First-principles data

| compound | symmetry | method | atomic volume [Å^3/atom] | lab value |
|---|---|---|---|---|
| Sr2Mg3In4 | No. 64 | r2SCAN meta-GGA | 28 | - |
| Na4Y3InO8 | No. 166 | r2SCAN meta-GGA | 13 | - |
| BaYAuTe3 | No. 11 | r2SCAN+rVV10 | 33 | - |
| Mg4Ga2Sn3 | No. 2 | r2SCAN meta-GGA | 23 | - |
| Ba2Co2Ge2C | No. 2 | r2SCAN meta-GGA | 22 | - |
| SmPdSb | No. 194 | r2SCAN meta-GGA | 24 | - |
| Ce2NiPuS5 | No. 36 | r2SCAN meta-GGA | 22 | - |
| (NH4)2HgCl4·H2O | No. 55 | r2SCAN+rVV10 | 12 | volume = 12.91 Å³/atom (299 K, diffraction) |
| HfTiB3 | No. 63 | r2SCAN meta-GGA | 10 | - |
| NbCoNiGa | No. 216 | r2SCAN meta-GGA | 13 | - |
| YSc2 | No. 12 | r2SCAN meta-GGA | 28 | - |
| BiAsO3 | No. 14 | r2SCAN+rVV10 | 15 | - |
| Zr6Co16Si7 | Fm-3m | r2SCAN meta-GGA | 13 | - |
| Cu2TiSe3 | No. 12 | r2SCAN meta-GGA | 20 | - |
| BaMg2Zn3 | No. 63 | r2SCAN meta-GGA | 24 | - |
| C16H14IN5 | P21 | r2SCAN+rVV10 | 11 | - |